ZrSe5 [Cmcm], -1.6% uniaxial strain along [001] by rVV10 (remark: without LO-TO splitting) → top optical phonon 282 cm-1
epsilon-InSe by PET-OMAD-S+D3(BJ) (machine-learned potential) (remark: without LO-TO splitting) → top optical phonon 229 cm-1; vs lab value: highest zone-centre phonon 226 cm⁻¹ (Raman scattering)
cassiterite (SnO2) by PET-MAD-S 1.6 (machine-learned potential) (remark: without LO-TO splitting) → top optical phonon 760 cm-1; vs lab value: highest zone-centre phonon 779.2 cm⁻¹ (rutile, powder, Raman)
Al2Ga5P3Sb4 [R3m], -1.5% biaxial strain in the (0001) plane by r²SCAN (remark: without LO-TO splitting) → top optical phonon 442 cm-1
WVGe2Si2 [C2/m] by PBEsol (remark: without LO-TO splitting) → top optical phonon 379 cm-1
CoPd [P4/mmm] by PET-OMat-S (machine-learned potential) (remark: without LO-TO splitting) → top optical phonon 212 cm-1
NaCl-type MgSe, -1.5% uniaxial strain along [111] by r²SCAN (remark: without LO-TO splitting) → top optical phonon 189 cm-1
half-Heusler BiRhTi by LDA (remark: without LO-TO splitting) → top optical phonon 217 cm-1